Simulation summary

Al2PSb(11-20) (space group #160), 4.1 Å film by r²SCAN → nearest-neighbor distance averaged over all atoms 2.375 Å, film thickness measured between the outermost atomic centers 2.968 Å, minimum nearest-neighbour distance 2.286 Å
Sc4AlInN6(010) (space group #12), 14.0 Å film by DFT-LDA → IP 3.79 eV
FePtNi6 (space group P4/mmm) by GGA-PBE → density of states N(E) averaged over approximately E_F ± 0.4 eV 1.182 states/eV per atom, spin polarisation in the vicinity of the Fermi level -49.47 %, maximum atom-resolved spin moment 2.818 Bohr magnetons
Sc3AlN4(11-20) (space group #166), 6.3 Å film by DFT-LDA (remark: doubtful: it includes the strain energy of another functional's geometry) → specific surface energy 2.90 J/m²
K4HgP2 (space group #166), substitutional Ba impurity at the K site (10-fold site), 1 in 16 by TPSS → calculated max. energy gap near E_F 1.056 eV, calculated E_LUMO − E_HOMO 0.000 eV
Al8P3As2Sb3 (space group #6) by GGA-PBEsol → directional harmonic mean hole mass ⟨1/m_h*⟩⁻¹ 0.249 m₀
defect chalcopyrite zinc indium selenide, under -1% of biaxial strain in the (001) plane by AM05 → calculated max. energy gap near E_F 0.978 eV, calculated E_LUMO − E_HOMO 0.978 eV [expt.: unstrained ZnIn2Se4 (I-4): band gap 1.82 eV]
Mg3ZnO4 (space group Pmm2), Li substituting for Mg (site 3 of 3), under +0.75% of biaxial strain in the (010) plane ({0001} on the underlying hexagonal axes), 16.7% Li by GGA-PBEsol → calculated max. energy gap near E_F 2.367 eV, calculated E_LUMO − E_HOMO 0.000 eV
AgAl3 (space group #12) by PBE+D3(BJ) → cell volume per atom 16.1 A^3/atom
Hf2N2ClBr (space group #160), nanosheet, 2 layers by MACE-MPA-0+D3(BJ) (machine-learned potential) → cleaving energy 0.30 J/m²
alpha-caesium chloride(110) (space group #221), 5.8 Å film by TPSS → IP 5.51 eV [expt.: CsCl (Pm-3m): ionisation energy 7.71 eV (photoelectric threshold)]
Ba2LaTaO6 (space group #148), neutral Li interstitial, 30-atom cell, from the pure elements by GGA-PBEsol → formation energy 1.66 eV
rocksalt lutetium monobismuthide(001), 12.3 Å film by WC → work function Φ 3.97 eV
BeOs2Si (space group #225) by GGA-PBEsol → density of states N(E) averaged over approximately E_F ± 0.2 eV 0.515 states/eV per atom, average band velocity magnitude at E_F 7.855 10⁵ m/s
niobium subcarbide (Nb2C) (space group #62), (100) slab, 21.7 Å film by GGA-PBEsol → specific surface energy 3.44 J/m²
c-boron nitride, substitutional O impurity at the N site, 1 in 27 by MACE-MPA-0 (machine-learned potential) → substitutional energy -0.54 eV
Ta2W2GeSi7 (space group Cm), Al substituting for Ge, 1 in 4 by r²SCAN+D3(BJ)-ATM → density of states N(E) averaged over approximately E_F ± 0.4 eV 0.227 states/eV per atom
Hf2SiGeO8 (space group #71) by RPBE (remark: doubtful: it includes the strain energy of another functional's geometry) → formation energy referenced to the Cmmm phases of HfSiO4 and HfGeO4 1.243 meV atom⁻¹
Hf3CN2(110) (space group #139), 6.9 Å film by rev-vdW-DF2 (remark: doubtful: it includes the strain energy of another functional's geometry) → specific surface energy 1.99 J/m²
In3GaAs4 (space group #6) by PET-MAD-S 1.6 (machine-learned potential) → enthalpy of formation -0.37 eV/atom
W2Mo2Se6TeS (space group #156) by optB88-vdW → cell volume per atom 21.7 A^3/atom
ilmenite-type ZnTiO3 (space group R-3), (0001) surface, 9.2 Å film by GGA-PBEsol → nearest-neighbor distance averaged over all atoms 1.890 Å, film thickness measured between the outermost atomic centers 7.216 Å, minimum nearest-neighbour distance 1.855 Å
orthorhombic molybdenum hemicarbide(010), 12.1 Å film by GGA-PBE → density of states N(E) averaged over approximately E_F ± 0.2 eV 0.664 states/eV per atom
NbOBrI (space group #5), nanosheet, 1 layer by PBE+D3(BJ) → nearest-neighbor distance averaged over all atoms 2.287 Å, vertical distance between the top and bottom atoms 4.595 Å, lattice parameter a 3.887 Å, lattice parameter b 7.174 Å